Formula, Space group, Case, Functional, Remark, Result, experimental value
ordered LaTe₀.₇₅S₀.₂₅, R3̄m, (011̄5) facet, DFT-r2SCAN, -, surface energy γ 0.61 J m⁻², -
GaCuEr₂, P4/mmm, (111) facet, DFT-r2SCAN, -, electron work function 3.51 eV, -
MnSr₂O₄, I4/mmm, -, r2SCAN+U, -, crystal density 5.45 g/cm³; formation energy ΔE_cp relative to the most competing phases -6 meV/atom, -
Ti₇Pb₂₄GeO₄₀, P1, (11̄0) facet, DFT-r2SCAN, perhaps lowered by a distortion, surface energy γ 0.54 J m⁻², -
IrNi₃Si₂, Pmc2₁, -, DFT-r2SCAN, -, average energy of a set of vacancies 1.07 eV, -
Cs₆SeI₄, R3̄c, -, DFT-HSE06, -, calculated E_g (direct) 2.77 eV, -
MgPt15Si8, I-4m2, -, DFT-r2SCAN, -, magnetization M 0.00 μB per atom, -
AlZn₂CuSe₄, I4̄2m, -, r2SCAN+rVV10, -, volume per atom 21.9 Å³ per atom, -
ReNb₅, Cmmm, -, DFT-r2SCAN, -, elongation of the Wulff shape 1; flatness of the Wulff polyhedron 1.04; area-weighted mean surface energy from the Wulff construction 2.56 J m⁻²; ΔE_f (5 nm particle) 0.208 eV atom⁻¹; degree of sphericity of the equilibrium crystal habit 0.95, -
Zn₂₃HgMg₁₂O₃₆, Cm, -, r2SCANh, -, magnetization M 0.00 μB per atom, -
UZnSr₂O₆, P2₁/c, -, DFT-r2SCAN, -, magnetization M 0.00 μB per atom, -
CdPdNd, P6̄2m, -, DFT-r2SCAN, -, crystal density 8.78 g/cm³; formation energy ΔE_cp relative to the most competing phases -15 meV/atom; DOS(E_F) 0.69 per eV per atom, -
Y₄SbTe₃, Cmmm, -, DFT-r2SCAN, -, volume per atom 29.5 Å³ per atom, -
Nb₂ZrZnO₈, C2/c, -, DFT-HSE06, -, calculated band gap E_g 4.86 eV, -
MoScO₄, Pbcn, -, r2SCAN0, -, calculated band gap E_g 2.58 eV, -
γ-Si₃N₄, Fd3̄m, -, DFT-HSE06, -, volume per atom 8.2 Å³ per atom, "Si3N4 (P63/m): volume 10.39 Å³/atom (150 K, diffraction)"
W₂C, P3̄1m, -, DFT-PBEsol, -, crystal density 17.05 g/cm³; formation energy ΔE_cp relative to the most competing phases 83 meV/atom; DOS(E_F) 0.56 per eV per atom, W2C (β): density 17.2 g/cm³
ZrNa₂N₂, P3̄m1, -, vdW-DF3-opt2, -, exfoliation energy (E_exf) 21.41 meV Å⁻², -
TiZn16Ge15As8P24, P1, "wavelength: 850, thickness: 1000, diameter: 30, bias: 2, gap: own, bands: semilocal", "r2SCANh, with r2SCAN's spin-orbit correction", -, calculated photodiode E_g 1.37 eV, -
Ta₂HfN₄, Cmcm, -, DFT-r2SCAN, -, heat of formation -1.45 eV atom⁻¹, -
AlGa₂Te₃, C2/m, -, r2SCAN+rVV10, -, crystal density 4.91 g/cm³; formation energy ΔE_cp relative to the most competing phases 0 meV/atom; cohesive energy 3.30 eV atom⁻¹, -
GaPt₅Sc₂, Cmmm, (221) facet, the study of adsorption in HSE06+D4 (starting from r2SCAN's structures), -, ΔE_ads(CO) at the HSE06-D4 level -1.64 eV, -
Hf₅ScN₄, C2/m, carbon interstitial, DFT-r2SCAN, -, interstitial carbon binding energy 2.78 eV; ΔV_rel(C_i) 1.5 Å³; M_tot(host cell + one C atom) − M_tot(host cell) 0.00 Bohr magnetons, -
AlY₃, Pm3̄m, -, DFT-r2SCAN, -, crystal density 4.42 g/cm³; formation energy ΔE_cp relative to the most competing phases 67 meV/atom; cohesive energy 4.18 eV atom⁻¹; DOS(E_F) 0.79 per eV per atom, -
PdTl2, I4/mcm, -, DFT-r2SCAN, -, heat of formation -0.17 eV atom⁻¹, -
GaCu₂Te₃, Imm2, (010) facet, r2SCAN+rVV10, -, electron work function 5.15 eV, -
LiH₅C₃O₄, P2₁/c, -, r2SCAN+rVV10, -, crystal density 1.58 g/cm³; formation energy ΔE_cp relative to the most competing phases 155 meV/atom; cohesive energy 4.61 eV atom⁻¹, -
Cs2Ag2TiTe4, C222, -, G0W0 with spin-orbit coupling, -, calculated band gap E_g 1.98 eV, -
Pr3SbO7, Cmcm, -, DFT-r2SCAN, 4f moments left out, magnetization M 0.00 μB per atom, -
Zr3Pt4, R-3, (11-20) surface, DFT-r2SCAN, -, surface energy γ 1.65 J m⁻², -
SnHfO₄, Cmmm, (100) facet, DFT-r2SCAN, -, E_vac − E_CBM (semilocal DFT) 4.78 eV; ionisation potential from a semi-local functional 7.83 eV, -
Bi₂LuO₄Cl, P4/mmm, -, DFT-r2SCAN, -, K_0 80 GPa, -